Bulk modulus, by material and method

olivine-type BeAl2O4
- calculated, revTPSS: 222 GPa
- calculated, r²SCAN: 236 GPa
- calculated, GGA-PBEsol: 224 GPa
- calculated, PBE0: 238 GPa
- calculated, DFT-LDA: 238 GPa
- calculated, HSE: 238 GPa
- calculated, rVV10: 212 GPa
- calculated, PET-MAD, Reuss's bound at 300 K, on a structure that the potential relaxed and DFT didn't: 211 GPa
- measured: 242 GPa (olivine, single crystal, 300 K, isothermal, K' fixed at 4, natural sample, high-pressure X-ray diffraction)

skutterudite RhAs3
- calculated, GGA-PBE: 116 GPa
- calculated, PBE0: 136 GPa
- calculated, r²SCAN: 128 GPa
- calculated, r²SCAN0: 144 GPa
- calculated, DFT-LDA: 139 GPa
- calculated, HSE06+D3: 149 GPa
- calculated, GGA-PBEsol: 132 GPa
- calculated, LAK: 107 GPa
- measured: 130 GPa (skutterudite)

fluorite CdF2
- calculated, optB86b-vdW: 105 GPa
- calculated, HSE: 104 GPa
- calculated, revTPSS: 102 GPa
- calculated, PBE0: 105 GPa
- calculated, r²SCAN+D4: 115 GPa
- calculated, DFT-LDA: 127 GPa
- calculated, GGA-PBE: 93.77 GPa
- calculated, GGA-PBEsol: 109.6 GPa
- measured: 105.4 GPa (adiabatic)
- measured: 106 GPa
- measured: 100.53 GPa (fluorite, 295 K, isothermal, ultrasonic pulse)

zircon-type ScVO4
- calculated, r²SCAN: 165 GPa
- calculated, the RPA on the bulk modulus (on r²SCAN's orbitals): 167 GPa
- calculated, r²SCAN+rVV10: 169 GPa
- calculated, GGA-PBEsol: 161.1 GPa
- calculated, r²SCAN+U: 165 GPa
- calculated, PET-OMAD-S (machine-learned potential): 152.4 GPa
- calculated, PET-MAD-S 1.6 (machine-learned potential): 154.3 GPa
- calculated, HSE: 163.8 GPa
- measured: 178 GPa (zircon, 300 K, high-pressure powder XRD)